Computed values

titanium germanide (Ti2Ge) (Pnma) by r2SCAN -> formation energy -0.63 eV/atom
intermetallic Pd4AgTl3 (P4/mmm) by r2SCAN -> net spin moment 0.00 μB/atom
M-fergusonite SmTaO4 by G0W0 from r2SCAN, before the exciton (remark: 4f levels left out) -> calculated G0W0 band gap without excitonic effects 6.30 eV
chalcopyrite AgAlS2 (I-42d) by evGW0 from r2SCAN -> evGW0 direct band gap 3.67 eV; vs experimental value: band gap = 3.13 eV (single crystal, room-temperature gap)
TaMoC2 (P63/mmc), (20-23) surface by r2SCAN -> surface formation energy 2.69 J/m2
gallium aluminum nitride (Ga2AlN3) (Cmc21) by r2SCAN+rVV10 -> formation energy -1.03 eV/atom
rubidium lithium cerium oxide (RbLiCeO3) (Cmcm) by r2SCAN -> ε_STH − ε_VBM 1.19 eV, self-trapped hole (STH) binding energy 0.41 eV
Zr3Ta6C7 (P-31m) by PBEsol -> modulus of rigidity (G) 134 GPa, Young's modulus 342 GPa
NaLaHf2O6 (Pmn21) by r2SCAN -> B_0 162 GPa
intermetallic V2RuPd (P4/nmm) by r2SCAN (remark: metallic, and in good metals electrons carry most of the heat) -> average sound velocity v_m 3.26 km/s, highest acoustic velocity v_max over all propagation directions 6.17 km/s, slowest speed of sound in any crystal direction 2.19 km/s, polycrystalline specific acoustic impedance ρv_L 53.4 MRayl, Cahill minimum thermal conductivity κ_min at 300 K 0.98 W/(m·K)
WMo2Ni3Pd3 (Ama2) by r2SCAN -> average volume per atom 13.5 A^3/atom
V2O5 (C2/m) by r2SCAN+D4 -> ρ 3.00 g/cm3, energy relative to competing phases 52 meV/atom; vs experimental value: V2O5 (Pmmn): density = 3367 kg/m³ (298 K)